Calculated properties

When unstrained RuO2 (rutile, P42/mnm) is measured, the highest zone-centre phonon is 716 cm⁻¹ (single crystal, B2g, highest of Raman-active modes only, Raman scattering). GGA-PBEsol predicts that rutile RuO2 (-0.5% strain applied along the [001] axis) (remark: without LO-TO splitting) has a highest optical phonon frequency at Γ of 714 cm^-1. GGA-PBEsol predicts that ZnHg2Be [P21] (-0.5% strain applied along the [001] axis) has an a of 4.714 Å, a cell length b of 4.820 Å, a cell parameter along the c axis of 6.331 Å, a ρ of 11.15 g/cm³, a mean distance to the closest neighbouring atom of 2.431 Å and a shortest Be–neighbor distance in the first coordination shell of 2.362 Å. revPBE gives 4H-SiC [P63mc] (-2.4% strain applied along the [0001] axis) a lowest ω_opt(Γ) (< 0 if imaginary) of 193.4 cm^-1. PBEsol+U gives Ti2PbBaO6 [Amm2] (under 3 GPa) a computed electronic band gap of 2.40 eV. GGA-PBEsol gives HfZrO4 [P4/mmm] (under 15 GPa) a volume change of -5.053 %. CHGNet 0.3.0+D3(BJ) (machine-learned potential) predicts that MoW3S8 [P-6m2] ((0001) biaxial strain, ε = -3%) has a strain energy of 23.31 meV per atom and a mean biaxial stress (tension positive) of -7.101 GPa. r²SCAN predicts that SnHf2GeO8 [Cmmm] ((010) biaxial strain, ε = +1.5%) has a computed electronic band gap of 2.38 eV. In the lab, unstrained HfO2 (P21/c) shows a highest zone-centre phonon of 773 cm⁻¹ (Raman scattering). GGA-PBE predicts that HfO2 [P42/nmc] (+2% biaxial strain in the (001) plane) (remark: without LO-TO splitting) has a highest optical phonon frequency at Γ of 625 cm^-1.